DFT results

With PET-OMat-S+D3(BJ) (machine-learned potential), we obtain for In$_3$GaAs$_4$ (Amm2) (at 6 GPa) an atomic volume of 25 Å3/atom.

Calculations on tetragonal perovskite BaTiO$_3$ (+1.6% biaxial strain in the (110) plane) with DFT (PBE) yield an atomic volume of 14 Å3/atom. Experimentally, unstrained BaTiO3 (P4mm) has a volume of 12.86 Å³/atom (diffraction).

Calculations on Lu$_2$YSc$_3$O$_9$ (P3m1) (+3% biaxial strain in the (0001) plane) with r2SCAN meta-GGA yield an atomic volume of 12 Å3/atom.

Calculations on GaAl3 (Cmmm) with DFT (PBEsol) yield an atomic volume of 16 Å3/atom.

Calculations on chalcopyrite CuInSe2 (I-42d) (at 1 GPa) with DFT (PBEsol) yield an atomic volume of 24 Å3/atom. As measured, CuInSe2 (I-42d) at ambient pressure has a volume of 24.29 Å³/atom (diffraction).

With MACE-MPA-0 (machine-learned potential), we obtain for CaCeCuO$_4$ (Aem2) an atomic volume of 13 Å3/atom.

With DFT (PBEsol), we obtain for Ti$_2$Nb$_3$CrN$_6$ (P3m1) (+2% uniaxial strain along [11-20]) an atomic volume of 10 Å3/atom.

With DFT (PBE), we obtain for WMoAl10 (P312) (+1% uniaxial strain along [1-100]) an atomic volume of 16 Å3/atom.

With rev-vdW-DF2, we obtain for SnMoS3Se (P3m1) an atomic volume of 21 Å3/atom.

Calculations on Mg2Sn3O5 (I-4m2) with PBE+D3(BJ) yield an atomic volume of 17 Å3/atom.

Calculations on InGaSbN$_3$ (I4mm) with r2SCAN meta-GGA yield an atomic volume of 13 Å3/atom.

With DFT-LDA, we obtain for Li2TaVO6 (R3) an atomic volume of 10 Å3/atom.

With DFT (PBEsol), we obtain for Pb$_2$HfTiO$_6$ (I4mm) (at 5 GPa) an atomic volume of 13 Å3/atom.

Calculations on InCu3O2 (R-3m) (at 7.5 GPa) with DFT (PBE) yield an atomic volume of 15 Å3/atom.

With DFT (PBE), we obtain for ZnGeN$_2$ (P3m1) an atomic volume of 12 Å3/atom. Experiment gives ZnGeN2 (Pna21) a volume of 11.40 Å³/atom (diffraction).

With DFT (PBEsol), we obtain for MgCdNF (P3m1) an atomic volume of 15 Å3/atom.